First-principles data

[PBEsol] MoWSi4 [Pmmn], 2 + 2 superlattice: volume = 13.4 Å³ per atom
[PBEsol] CuAu-type copper indium sulfide: volume = 20.7 Å³ per atom; vs experiment: CuInS2 (I-42d): volume 21.20 Å³/atom (diffraction)
[PET-MAD-S 1.6 (machine-learned potential)] InAlN2 [I-42d]: volume = 12.7 Å³ per atom
[PBE+D3] tetragonal BaO2 [I4/mmm]: volume = 16.9 Å³ per atom; vs experiment: volume 16.33 Å³/atom (diffraction)
[MEAM (force field)] FeCoNi [I4mm]: volume = 11.3 Å³ per atom
[EAM (force field)] CoCu [P4/mmm], 1 + 1 superlattice: volume = 11.4 Å³ per atom
[vdW-DF-cx] InBN2 [P3m1]: volume = 10.5 Å³ per atom
[MACE-MPA-0 (machine-learned potential)] Al2PAs [R3m]: volume = 21.9 Å³ per atom
[PBE+D3(BJ)] Sn2Ge2S4Se3Te [P3m1], 2 + 2 superlattice: volume = 22.7 Å³ per atom
[PBEsol] Ti2TaNbRu4 [P4/mmm], 1 + 1 superlattice: volume = 14.8 Å³ per atom
[PBE] Cd3ZnS2Se2 [Pm]: volume = 26.3 Å³ per atom
[PBE] NiPdGe2 [Pmn21], 2 + 2 superlattice: volume = 15.2 Å³ per atom
[SevenNet-0 (machine-learned potential)] Mg2SSe [R3m]: volume = 25.0 Å³ per atom
[PBE] Ta2NbCrP4 [Pmn21], 2 + 2 superlattice: volume = 15.2 Å³ per atom
[PBEsol] yttrium tantalate [I-4m2]: volume = 14.6 Å³ per atom; vs experiment: YTaO4 (P2/c): volume 12.21 Å³/atom (diffraction)
[PBE] SrCaCo2O4 [P4/mmm], 2 + 2 superlattice: volume = 12.5 Å³ per atom
[r2SCAN+rVV10] SrCaNCl [R3m]: volume = 20.6 Å³ per atom
[PBEsol] Nb2CN [R-3m]: volume = 10.8 Å³ per atom
[PBE] Hf2NbNiSi4 [Pm]: volume = 15.7 Å³ per atom
[PBEsol] TiPtGe2 [Pmn21]: volume = 16.2 Å³ per atom
[r2SCAN] TiWV2O8 [P2], 1 + 1 superlattice: volume = 10.5 Å³ per atom
[Stillinger-Weber (force field)] CdHgSSe [R3m]: volume = 26.4 Å³ per atom
[PBE] CoNiP2 [P-3m1]: volume = 12.3 Å³ per atom
[PET-OMat-S (machine-learned potential)] Hf2AlAsTe2 [P-4m2]: volume = 22.7 Å³ per atom
[PET-MAD-S 1.6 (machine-learned potential)] Y2ScInN4 [R-3m], 2 + 2 superlattice: volume = 13.3 Å³ per atom
[PBE] wurtzite aluminum phosphide [P63mc]: volume = 20.9 Å³ per atom
[PBE] Ta2CN [P-62m], 1 + 1 superlattice: volume = 11.9 Å³ per atom
[PBE] TaNbCN [P3m1], 4 + 4 superlattice: volume = 11.1 Å³ per atom
[PET-OMat-S (machine-learned potential)] Ga2AlInN2As2 [P3m1], 1 + 1 superlattice: volume = 18.3 Å³ per atom
[PBEsol] CsRbSe [P4/mmm], 2 + 2 superlattice: volume = 44.8 Å³ per atom
[MACE-MPA-0 (machine-learned potential)] Hg2PbGeO6 [R32], 2 + 2 superlattice: volume = 13.1 Å³ per atom
[MEAM (force field)] NiPd [P-3m1], 2 + 2 superlattice: volume = 13.1 Å³ per atom